ScSiTe3 (P-31m)
functional: HSE06+SOC
undoped conductivity over relaxation time (a, 600 K): 0.00086 ×10¹⁸ per Ω m s
undoped conductivity over relaxation time (a, 900 K): 0.035 ×10¹⁸ per Ω m s
undoped conductivity over relaxation time (c, 600 K): 0.00012 ×10¹⁸ per Ω m s
undoped conductivity over relaxation time (c, 900 K): 0.0061 ×10¹⁸ per Ω m s

ordered Hf<sub>0.5</sub>Zr<sub>0.5</sub>O<sub>2</sub> (No. 4), for T = 600 K
functional: r2SCAN
median free path (heat carriers): 18 nm
median speed (heat carriers): 3.2 km/s
median lifetime (heat carriers): 4.9 ps

Sc<sub>2</sub>S<sub>3</sub> (No. 70)
functional: r2SCAN+SOC
undoped conductivity over relaxation time (900 K): 0.0026 ×10¹⁸ per Ω m s

Ca<sub>2</sub>MgO<sub>3</sub> (No. 164), electrons
functional: HSE06+SOC
Seebeck coefficient at 900 K (doping 1e+18 per cm³): -698 μV/K
Seebeck coefficient at 900 K (doping 1e+19 per cm³): -500 μV/K
Seebeck coefficient at 900 K (doping 1e+20 per cm³): -304 μV/K
Seebeck coefficient at 900 K (doping 1e+21 per cm³): -131 μV/K

Cs3Sr2UTe6 (C2/m)
functional: r2SCAN+rVV10
mean phonon frequency (Cs): 56 cm-1
mean phonon frequency (Sr): 106 cm-1
mean phonon frequency (U): 99 cm-1
mean phonon frequency (Te): 87 cm-1

Rb<sub>2</sub>PtC<sub>2</sub> (No. 164), holes
functional: r2SCAN+SOC
remark: The undoped crystal's own electrons and holes change the coefficient by 10 μV/K or more up to 10¹⁹ per cm³ at 900 K, and the second set's often at heavier doping and lower temperature too. Those values hang on the gap, and on giving electrons and holes the same relaxation time. r2SCAN usually makes a gap too narrow. HSE06 gives these bands a gap of 1.49 eV
Seebeck coefficient at 600 K (doping 1e+18 per cm³): 717 μV/K
Seebeck coefficient at 600 K (doping 1e+19 per cm³): 520 μV/K
Seebeck coefficient at 600 K (doping 1e+20 per cm³): 321 μV/K
Seebeck coefficient at 600 K (doping 1e+21 per cm³): 110 μV/K

Cu<sub>2</sub>ZnSiTeS<sub>3</sub> (No. 8)
functional: r2SCAN
remark: signs depend on the cell's orientation
second-harmonic coefficient (d31): 22.1 pm/V
second-harmonic coefficient (d33): 17.3 pm/V
second-harmonic coefficient (d13): 11.9 pm/V
second-harmonic coefficient (d12): 5.21 pm/V
second-harmonic coefficient (d11): 4.18 pm/V
second-harmonic coefficient (d32): 3.21 pm/V

Ba<sub>2</sub>Y(BO<sub>3</sub>)<sub>2</sub>Cl (No. 11), for T = 300 K
functional: r2SCAN
lattice thermal conductivity (a): 1.4 W/(m K)
lattice thermal conductivity (b): 1.5 W/(m K)
lattice thermal conductivity (c): 1.1 W/(m K)

BaSn<sub>3</sub> (No. 194)
functional: PBEsol+SOC
plasma energy: 4.8 eV
root mean square Fermi speed: 0.83 ×10⁶ m/s
coupling weighted logarithmic mean phonon energy: 8.0 meV
coupling weighted root mean square phonon energy: 9.5 meV
lambda times mean square phonon energy: 52 meV²
phonon energy below which half of lambda lies: 8.6 meV

CuB2O4 (I-42d)
functional: r2SCAN and HSE06
static permittivity: 5.9
experiment: static permittivity 5.3 (tetragonal, ceramic, 293 K, terahertz time domain spectroscopy)

TmCrO<sub>4</sub> (No. 98)
functional: r2SCAN+U
mean phonon frequency (Tm): 129 cm-1
mean phonon frequency (Cr): 406 cm-1
mean phonon frequency (O): 429 cm-1

Ca<sub>2</sub>VO<sub>3</sub> (No. 164)
functional: r2SCAN+U
highest phonon frequency: 579 cm-1
mean phonon frequency: 318 cm-1
Debye temperature of the mean phonon frequency: 610 K
widest phonon gap: 0 cm-1
zero point energy: 59.2 meV/atom
isochoric specific heat at 298 K: 0.681 J/(g K)

InSiO<sub>3</sub> (No. 162), for T = 600 K
functional: r2SCAN
lattice thermal conductivity within one 100 nm grain (a): 6.8 W/(m K)
lattice thermal conductivity within one 100 nm grain (b): 6.8 W/(m K)
lattice thermal conductivity within one 100 nm grain (c): 3.1 W/(m K)

Sr<sub>5</sub>Bi<sub>2</sub>OS (No. 123), electrons
functional: r2SCAN+SOC
remark: The undoped crystal's own electrons and holes change the coefficient by 10 μV/K or more up to 10¹⁸ per cm³ at 900 K, and the second set's often at heavier doping and lower temperature too. Those values hang on the gap, and on giving electrons and holes the same relaxation time. r2SCAN usually makes a gap too narrow. HSE06 gives these bands a gap of 0.90 eV
highest power factor over relaxation time (300 K): 5.8 ×10¹⁰ W/(m K² s)
highest power factor over relaxation time (600 K): 19 ×10¹⁰ W/(m K² s)
highest power factor over relaxation time (900 K): 36 ×10¹⁰ W/(m K² s)

B<sub>2</sub>AsP (No. 122)
functional: r2SCAN
strongest Raman line: 774 cm-1
strongest Raman line percent of area: 38
strongest Raman line efficiency: 1600 ×10⁻⁹ per cm per sr
total Raman efficiency: 4300 ×10⁻⁹ per cm per sr
mean electronic permittivity: 9.12

schafarzikite-type ZnSb<sub>2</sub>O<sub>4</sub>
functional: r2SCAN
vibrational free energy (50 K): 56 meV/atom
vibrational free energy (100 K): 54 meV/atom
vibrational free energy (200 K): 40 meV/atom
vibrational free energy (298 K): 18 meV/atom
vibrational free energy (600 K): -86 meV/atom
vibrational free energy (1000 K): -281 meV/atom